Simulation summary

At the r2SCAN level, Y6CoTe2 (Amm2) (no spin) shows an E_f of -0.71 eV/atom. At the r²SCAN+rVV10 level, Mo3TeSe3 (R-3, no. 148) shows an E_f of -0.52 eV/atom. At the PBE level, K2PdCl4 (potassium palladium(II) chloride) (P4/mmm, no. 123) shows an E_f of -1.43 eV/atom. When it is measured, the formation enthalpy is -1110 kJ/mol (298.15 K, National Bureau of Standards selected thermochemical value). According to rev-vdW-DF2, Na2TiS3 (C2/m, no. 12) has an E_f of -1.36 eV/atom. At the PBE level, Li3Bi (trilithium bismuthide) (Pm-3n, no. 223) shows an E_f of -0.53 eV/atom. In experiments on Li3Bi (Fm-3m), the formation enthalpy is -230 kJ/mol, or -0.6 eV/atom (298 K, thermochemical tables). At the HSE06 level, LiAlF4 (Pnc2) shows an E_f of -3.50 eV/atom. At the r2SCAN level, CsPtPb (F-43m, no. 216) shows an E_f of -0.21 eV/atom. According to r2SCAN, Nb5Si3 (I4/mcm) has an E_f of -0.74 eV/atom. As measured, it has a formation enthalpy of -0.5858 eV/atom. According to r²SCAN+rVV10, SiHF3 (trifluorosilane) (Cmc2_1, no. 36) has an E_f of -2.55 eV/atom. According to r2SCAN, Zr5Cr2H13 (I-4m2) has an E_f of -0.46 eV/atom. At the r2SCAN level, MgHfH6 (R3) shows an E_f of -0.21 eV/atom. According to r²SCAN+rVV10, spinel cobalt(II) chromite (Fd-3m, no. 227) has an E_f of -2.17 eV/atom. Measurements on it find a formation enthalpy of -1438 kJ/mol (298 K).